Crystal, Symmetry, Method, Mean atomic volume [Å³/atom], experiment
CaLaIrZn, No. 38, HSEsol+SOC, 24.1, -
α-TeO₂, -, DFT (LDA), 13.7, volume = 14.70 Å³/atom (diffraction)